- B2 PdAl: DFT (LDA) (remark: without LO-TO splitting) ω$_{max}$(Γ) 243 cm-1
- vanadyl phosphate (space group P4/nmm): HSE06+D3 (remark: without LO-TO splitting) ω$_{max}$(Γ) 1169 cm-1
- HfGeS (space group P4/nmm): PET-OMAD-S (machine-learned potential) volume 16.9 A^3/atom [experimental value: volume = 17.25 Å³/atom (diffraction)]
- MgCdHgCuO4 (space group Cm): DFT-r2SCAN DOS near E$_{F}$ (about ±0.2 eV) 0.085 states/eV per atom, spin polarization ratio near the Fermi energy -5.07 %, largest local magnetic moment (spin contribution) 0.652 μB
- Ir1 Si1 V1 (space group F$\bar{4}$3m): PET-OMat-S (machine-learned potential) polycrystalline shear modulus in the Voigt-Reuss-Hill approximation 72.96 GPa, VRH-averaged elastic modulus E 192.4 GPa, C11 244.2 GPa, C12 142.6 GPa, C44 92.96 GPa, Poisson's ratio from the Hill-averaged bulk and shear moduli 0.318
- Cd1 I6 Pb2 (space group P$\bar{3}$1m), at 3 gigapascals: HSE06+D3 volumetric change -14.71 %
- Al1 Cu1 Ni2 (space group Pmmm): DFT (LDA) (remark: doubtful: it includes the strain energy of another functional's geometry) ΔE (vs. P4/mmm phase) 49.49 meV atom⁻¹
- MnAl (space group Pm-3m), +0.8% biaxial strain in the (110) plane: DFT-HSE06 (remark: without LO-TO splitting) ω$_{max}$(Γ) 284 cm-1
- Ag1 Ga2 La1 Zn1 (space group I$\bar{4}$m2): MACE-MPA-0 (machine-learned potential) bulk modulus K 70 GPa
- Mg1 Se2 (space group Pnnm), at the lattice parameters of MgTe$_{2}$: PET-OMAD-S (machine-learned potential) (remark: without LO-TO splitting) ω$_{max}$(Γ) 235 cm-1
- Ir1 Na1 Te2 (space group P6$_{3}$/mmc), (0001) biaxial strain, ε = +1.5%: GLLB-SC computed band gap 0.84 eV
- TiWB2 (space group Amm2): DFT-PBEsol intrinsic resistivity at 300 K 11.6 μΩ-cm
- ScZrSnC (space group P-3m1): DFT (LDA) DOS near E$_{F}$ (about ±0.2 eV) 0.441 states/eV per atom
- I1 La2 Zn2 (space group P$\bar{6}$m2): DFT-HSE06 computed band gap 0.00 eV
- ScYIr4 (space group F-43m): DFT-PBEsol heat of formation -0.75 eV/atom
- Ga6 Hf1 La3 Sc2 (space group Cmmm): DFT-PBEsol (remark: doubtful: it relaxed to a cell whose proportions differ from the given one's by over 8%) volume 21.5 A^3/atom